{"formula": "MgO5Zn4", "sg": "P3m1", "xc": "HSE", "computed smallest valence-to-conduction band separation at the same k-point [eV]": 2.75, "observed": "Zn0.8Mg0.2O (alloy, Fm-3m): smallest direct gap 4.73 eV (film, abstract says band gap)"}
{"formula": "AlMgO4Sc", "sg": "R3m", "xc": "HSE", "computed smallest valence-to-conduction band separation at the same k-point [eV]": 6.15}
{"formula": "Ba4Ti3O10", "sg": "Fmm2", "xc": "HSE", "computed smallest valence-to-conduction band separation at the same k-point [eV]": 4.08, "computed SOC-corrected band gap [eV]": 3.84}
{"formula": "ZnSn(BO3)2", "sg": "R-3", "xc": "HSE", "computed smallest valence-to-conduction band separation at the same k-point [eV]": 5.53}
{"formula": "La4Bi2S9", "sg": "Pnma", "xc": "HSE", "computed smallest valence-to-conduction band separation at the same k-point [eV]": 1.70, "computed SOC-corrected band gap [eV]": 1.65}
{"formula": "aluminum antimonate (AlSbO4)", "sg": "Cmmm", "xc": "HSE", "computed smallest valence-to-conduction band separation at the same k-point [eV]": 3.94, "computed SOC-corrected band gap [eV]": 3.95, "ρ_calc [g/cm³]": 5.80, "E_hull (compound itself excluded from the hull) [meV per atom]": 8}
{"formula": "Y3NTe3", "sg": "P21/c", "xc": "HSE", "computed smallest valence-to-conduction band separation at the same k-point [eV]": 1.85, "computed SOC-corrected band gap [eV]": 1.63, "ρ_calc [g/cm³]": 5.56, "E_hull (compound itself excluded from the hull) [meV per atom]": 3}
{"formula": "Ag2SSe2Sn", "sg": "Cmc2_1", "xc": "r²SCANh", "computed smallest valence-to-conduction band separation at the same k-point [eV]": 0.92, "ρ_calc [g/cm³]": 5.47, "E_hull (compound itself excluded from the hull) [meV per atom]": 13}
{"formula": "barium hexafluorohafnate (BaHfF6)", "sg": "Cmme", "xc": "HSE", "computed smallest valence-to-conduction band separation at the same k-point [eV]": 9.58}
{"formula": "O9Ra3Sc4", "sg": "R-3m", "xc": "HSE", "computed smallest valence-to-conduction band separation at the same k-point [eV]": 5.21, "computed SOC-corrected band gap [eV]": 4.99}
{"formula": "Cs6MgTe4", "sg": "P63mc", "xc": "HSE", "computed smallest valence-to-conduction band separation at the same k-point [eV]": 2.45}
{"formula": "WO3", "sg": "P21/c", "xc": "HSE", "computed smallest valence-to-conduction band separation at the same k-point [eV]": 3.11, "computed SOC-corrected band gap [eV]": 3.09, "observed": "WO3 (monoclinic I (γ), P21/c): band gap 2.71 eV (quasi-cubic-like crystals, nearly equal {002}, {200}, {020} facets); WO3 (monoclinic, P21/c): band gap 2.8 eV"}
{"formula": "Ca2FeNb3Nd2O14", "sg": "P2/c", "xc": "r²SCAN+U", "remark": "4f levels left out", "computed smallest valence-to-conduction band separation at the same k-point [eV]": 2.87}
{"formula": "ZnPo", "sg": "F-43m", "xc": "HSE", "computed smallest valence-to-conduction band separation at the same k-point [eV]": 0.47}
{"formula": "hexagonal FeInO3", "xc": "HSE", "computed smallest valence-to-conduction band separation at the same k-point [eV]": 3.10}
{"formula": "9R perovskite barium metasilicate", "xc": "HSE", "computed smallest valence-to-conduction band separation at the same k-point [eV]": 5.59}